BN, (110) film, about 9 Å thick | MS2 | VBM depth below vacuum: 6.83 eV
scandium niobate (Pmn2₁), (100) slab, 5.1 Å thick film | DFT-PBE | VBM depth below vacuum: 6.61 eV
SrCaBr4 (R-3m), (11-20) surface, 5.2 Å film | RPBE | VBM depth below vacuum: 6.15 eV
thallium pyrovanadate (P3̄m1), (101̄0) slab, 10.5 Å thick film | DFT-PBE | VBM depth below vacuum: 5.77 eV
tin dioxide (P3₂21), (0001) slab, 6.4 Å thick film | DFT-PBE | VBM depth below vacuum: 8.01 eV [experiment: SnO2 (P42/mnm): ionisation energy = 7.9 eV (valence band maximum relative to vacuum)]
zincblende zinc telluride, (110) slab, 8.7 Å thick film | DFT-PBE | VBM depth below vacuum: 5.23 eV [experiment: ionisation energy = 5.76 eV ((110) face)]
Al₆P₃Sb₂As (C2), (100) slab, 18.4 Å thick film | DFT-PBEsol | VBM depth below vacuum: 5.22 eV
cubic cadmium sulfide (F4̄3m), (110) slab, 12.4 Å thick film | PW91 | VBM depth below vacuum: 6.02 eV [experiment: CdS (phase not stated): ionisation energy = 6.7 eV (single crystal, (110) face, 1x1 surface)]
NaCl-type potassium hydride, (001) slab, 16.8 Å thick film | optB88-vdW | VBM depth below vacuum: 3.81 eV
MoSSe (Cm), freestanding sheet, 1-layer | DFT (LDA) | VBM depth below vacuum: 5.85 eV
ordered Sc₂S₁.₅Se₁.₅, neutral antisite Se on the S sublattice (6-fold site) in a sheet, 20-site supercell | DFT-PBE | VBM depth below vacuum: 6.42 eV
tetragonal barium peroxide, (110) slab, 13.3 Å thick film | DFT-PBEsol | VBM depth below vacuum: 3.22 eV
GaAlPSb (R3m), (11-20) surface, 4.1 Å film | DFT (LDA) | VBM depth below vacuum: 5.62 eV
alpha-lithium metaborate, (010) slab, 8.7 Å thick film | DFT-PBEsol | VBM depth below vacuum: 6.41 eV
TiSiC₂ (R3m), (112̄0) slab, 4.8 Å thick film | DFT-PBEsol | VBM depth below vacuum: 4.22 eV
alpha-quartz GeO2 (P3221), (0001) surface, 5.7 Å film | DFT-PBE | VBM depth below vacuum: 8.13 eV